Benchmark for TmB2C2 (P4/mbm)

### Volume
| source | value | notes |
|---|---|---|
| DFT-r2SCAN | 9.78 Å³/atom | calculated |
| DFT-PBE | 9.88 Å³/atom | calculated |
| measured | 9.86 Å³/atom | diffraction |